DFT results

* ScTaO4 (C2/c), -1.2% biaxial strain in the (001) plane: DFT (LDA) calculated band gap 3.66 eV
* LiZrRhGe (F-43m): revPBE0 calculated smallest direct gap 3.295 eV
* Cr2SiMoC4 (P3m1): mBEEF volume 11.5 Å³/atom
* Mn3Mg2STe4 (R3m): hybrid DFT (HSE06) (remark: not the ground state) calculated band gap 1.48 eV
* ZnSF (C2): DFT (r2SCAN) lattice constant a 8.053 Å, lattice constant b 6.224 Å, lattice constant c 5.969 Å, density 3.252 g/cm³, mean distance to the nearest neighbour 1.986 Å, mean distance from S to its 3 nearest neighbours 2.241 Å
* K2MnH5 (P4/mmm): PET-OMat-S (machine-learned potential) (remark: not the ground state) volume 15.9 Å³/atom
* AlBNP (P3m1), -2% uniaxial strain along [1-100]: DFT (r2SCAN) (remark: without LO-TO splitting) highest zone-center phonon frequency 841 cm-1
* BaSe3 (P-42_1m): DFT (r2SCAN) volume 29.0 Å³/atom; vs experiment: volume = 28.15 Å³/atom (diffraction)
* Mo2IrNi (Pmm2): PET-OMat-S (machine-learned potential) (remark: without LO-TO splitting) highest zone-center phonon frequency 221 cm-1
* Ba2MgCd3Ge4 (C222), +0.5% (001) biaxial strain: PBEsol+D3(BJ) calculated band gap 0.00 eV
* HfFeCoGa (F-43m): PBEsol+DMFT largest lasting moment of a d shell in the paramagnet 0.149 μB, largest instantaneous moment of a d shell 1.657 μB, mass enhancement of the quasiparticles 1.461
* AuAlS2 (R-3m): SG4 hole mass (harmonic mean over directions) 0.598 m_e, shear modulus (Hill average) 29.52 GPa, Young's modulus (Hill average) 79.58 GPa, elastic constant C11 114.8 GPa, elastic constant C12 39.18 GPa
* WMo2 (P-1), +3% (010) biaxial strain: DFT (PBEsol) density of states within about 0.2 eV of the Fermi level 0.596 states/eV per atom, energy relative to the unstrained cell 39.56 meV/atom, mean in-plane stress, positive in tension 13.08 GPa
* Sr5Ca3N4Se (Cm): WC (remark: doubtful: it includes the strain energy of another functional's geometry) formation energy -1.10 eV/atom
* KLuS2 (R-3m): DFT (r2SCAN) density 4.668 g/cm³, mean distance to the nearest neighbour 2.824 Å, lattice constant a 3.956 Å, lattice constant c 21.91 Å, mean distance from the Lu site to its 6 nearest neighbours 2.709 Å; vs experiment: a = 3.947 Å
* Sr3Ti2SnO9 (P-3m1), uniaxial strain ∥ [11-20]: -3.6%, transverse dimensions constant: GW (G₀W₀@r²SCAN) calculated smallest direct gap 4.681 eV
* VNb4N5 (P-6m2): DFT (r2SCAN) volume 10.4 Å³/atom
* InAl3P3As (P3m1): HLE16 calculated band gap 2.22 eV
* CaBiTe3 (C2/m): DFT (PBEsol) volume 39.4 Å³/atom
* CaO2 (C2/c), -4.5% (001) biaxial strain, out-of-plane dimension fixed: DFT (r2SCAN) calculated band gap 3.66 eV
* InGa5P3As3 (P3m1): PET-MAD-S 1.6 (machine-learned potential) shear modulus (Hill average) 40.74 GPa, Young's modulus (Hill average) 102.0 GPa, elastic constant C11 125.8 GPa, elastic constant C12 44.78 GPa, elastic constant C13 29.64 GPa, elastic constant C33 155.6 GPa
* NbZn2Ga (P4/mmm): SevenNet-l3i5 (machine-learned potential) formation energy -0.28 eV/atom
* KLiZnO2 (P3m1): MACE-MPA-0 (machine-learned potential) bulk modulus 66 GPa
* In2SeS5 (P1): HSE06+D3(BJ) mean electron effective mass 0.40 m_e